First-principles data

Task: estimate the r2SCAN+SOC result for L12 Fe3Ga [Pm-3m].
Answer: mean density of states in a window of roughly ±0.4 eV centred on E_F 0.462 states/eV per atom, largest single-site spin moment (m_max) 2.553 μB and magnitude of the largest atomic orbital magnetic moment 0.048 μB
In experiments on Fe3Ga (Fm-3m), the ordered moment is 2.5 μB (for Fe).

Q: What does HISS give for rhombohedral intermetallic Ti3Mo3PtAl [R3]?
A: The mean density of states in a window of roughly ±0.4 eV centred on E_F is 0.586 states/eV per atom.

Q: What does r²SCAN give for a Pd-on-Pt substitution (Pd_Pt) in orthorhombic intermetallic MnCo3PtNi3 [Pmm2] (on 1 of 4 sublattice sites)?
A: The mean density of states in a window of roughly ±0.4 eV centred on E_F is 0.814 states/eV per atom, the spin polarization near the Fermi level is -60.89 %, the net magnetic moment of the simulation cell (spin only) is 47.37 μB and the largest single-site spin moment (m_max) is 3.571 μB.

Task: estimate the OFR2 result for neutral H in an interstitial position (H_i) in trigonal tantalum niobium nitride (TaNbN) [P-3m1] (24-atom supercell).
Answer: mean density of states in a window of roughly ±0.4 eV centred on E_F 0.435 states/eV per atom

Task: estimate the r2SCAN+SOC result for a Sr-on-Ca substitution (Sr_Ca) in rhombohedral intermetallic Ca2Pd3Zn [R-3m] (on 1 of 8 sublattice sites).
Answer: mean density of states in a window of roughly ±0.4 eV centred on E_F 0.327 states/eV per atom

Task: estimate the PBEsol result for an Al-on-Ga substitution (Al_Ga) in tetragonal intermetallic Ba2GaBi5 [I4mm] (on 1 of 4 sublattice sites) (remark: doubtful).
Answer: mean density of states in a window of roughly ±0.4 eV centred on E_F 0.510 states/eV per atom

Task: estimate the r2SCAN+D3(BJ) result for tetragonal tantalum niobium oxide (TaNb2O6) [P42/mnm].
Answer: mean density of states in a window of roughly ±0.4 eV centred on E_F 0.284 states/eV per atom

Q: What does r²SCAN give for orthorhombic Cu1 P1 Se1 [Pnma]?
A: The mean density of states in a window of roughly ±0.4 eV centred on E_F is 0.183 states/eV per atom.

Q: What does BEEF-vdW give for hexagonal intermetallic IrGa2 [P-62m]?
A: The mean density of states in a window of roughly ±0.4 eV centred on E_F is 0.323 states/eV per atom.

Q: What does PBEsol give for orthorhombic Au1 Bi1 O1 S1 [Cmme]?
A: The mean density of states in a window of roughly ±0.4 eV centred on E_F is 0.049 states/eV per atom.

Q: What does PBEsol give for In3SbSe2 [I4/mmm] (remark: doubtful)?
A: The mean density of states in a window of roughly ±0.4 eV centred on E_F is 0.301 states/eV per atom.

Task: estimate the PBEsol result for Ge substituting for Mn (4-fold site) in CuMn5S8 [I-4m2] (1 in 10).
Answer: mean density of states in a window of roughly ±0.4 eV centred on E_F 0.591 states/eV per atom, spin polarization near the Fermi level -53.85 %, net magnetic moment of the simulation cell (spin only) 11.12 μB and largest single-site spin moment (m_max) 3.432 μB

Task: estimate the PBEsol result for a B-on-C substitution (B_C) (next to 3 Hf and 3 Zr) in rhombohedral C2 Hf2 N3 Zr3 [R3m] (on 1 of 8 sublattice sites).
Answer: mean density of states in a window of roughly ±0.4 eV centred on E_F 0.236 states/eV per atom

Q: What does HSE12 give for a neutral Mo vacancy (next to 2 Ta and 6 W) in TaW5Mo6 [Immm] (24-atom cell)?
A: The mean density of states in a window of roughly ±0.4 eV centred on E_F is 0.351 states/eV per atom.

Task: estimate the HSE06 result for an Ag-on-Pt substitution (Ag_Pt) in tetragonal intermetallic Ba2PtZn3Ga4 [P-4m2] (on 1 of 4 sublattice sites).
Answer: mean density of states in a window of roughly ±0.4 eV centred on E_F 0.424 states/eV per atom

Task: estimate the optB88-vdW result for a F-on-S substitution (F_S) in hexagonal hafnium sulfide (Hf2S) [P63/mmc] (on 1 of 8 sublattice sites).
Answer: mean density of states in a window of roughly ±0.4 eV centred on E_F 0.557 states/eV per atom

Task: estimate the AM05 result for hexagonal intermetallic Mo2Ru3Co3 [P-6m2].
Answer: mean density of states in a window of roughly ±0.4 eV centred on E_F 0.984 states/eV per atom

Q: What does PBEsol give for a neutral vacancy on the Pt sublattice (V_Pt) in tetragonal intermetallic MgPt4Pd4 [I4/mmm] (27-atom supercell)?
A: The mean density of states in a window of roughly ±0.4 eV centred on E_F is 1.088 states/eV per atom.

Q: What does PBEsol give for a Sb-on-Rh substitution (Sb_Rh) in rhombohedral calcium cobalt rhodium oxide (Ca3CoRhO6) [R-3c] (on 1 of 4 sublattice sites) (remark: doubtful: the run may have ended in a false, metastable or unconverged electronic or spin state)?
A: The mean density of states in a window of roughly ±0.4 eV centred on E_F is 0.366 states/eV per atom and the spin polarization near the Fermi level is -83.03 %.

Q: What does PBEsol give for Mo substituting for Ta in TaIr2Cu [P4/mmm] (1 in 8)?
A: The mean density of states in a window of roughly ±0.4 eV centred on E_F is 0.442 states/eV per atom.

Q: What does r2SCAN+SOC give for a Rh-on-Ti substitution (Rh_Ti) (3-fold site) in epsilon-TiO (on 1 of 18 sublattice sites)?
A: The mean density of states in a window of roughly ±0.4 eV centred on E_F is 0.245 states/eV per atom.

Task: estimate the r²SCAN result for a neutral Sn vacancy in In3Sn [P4/mmm] (32-atom cell) (remark: doubtful).
Answer: mean density of states in a window of roughly ±0.4 eV centred on E_F 0.464 states/eV per atom

Task: estimate the HSE06 result for Y substituting for Eu in EuPt4In [F-43m] (1 in 4).
Answer: mean density of states in a window of roughly ±0.4 eV centred on E_F 0.374 states/eV per atom, spin polarization near the Fermi level 16.32 %, net magnetic moment of the simulation cell (spin only) 20.37 μB and largest single-site spin moment (m_max) 6.872 μB

Q: What does LDA give for a W-on-Sc substitution (W_Sc) in hexagonal scandium telluride (ScTe) [P63/mmc] (6.25% W doping)?
A: The mean density of states in a window of roughly ±0.4 eV centred on E_F is 0.761 states/eV per atom.